DFT results

TiSnSi2O8 (space group #143), P3 chemical order, 50% hetero-pairs by HSE06 → calculated VBM–CBM gap 5.1 eV
Ga7Te10 (space group #155), -1% equibiaxial strain in (0001) by PBE → cell parameter a 14.56 angstrom, c-axis lattice parameter 18.23 angstrom, mass per unit volume 5.249 g cm⁻³, mean nearest-neighbour distance 2.631 angstrom, shortest Te–X distance (X in the first shell) 2.589 angstrom, longest Te–X distance (X = first-shell neighbor) 2.708 angstrom [measured: unstrained Ga7Te10 (R32): a = 14.323, c = 17.855 Å (diffraction)]
ordered SnSe0.5Te0.5, 2D sheet by PBEsol → E_vac − E_VBM 4.0 eV
In6PAs2Sb3 (space group #6) by PBE (remark: doubtful: it includes the strain energy of another functional's geometry) → ΔE_f -0.1 eV per atom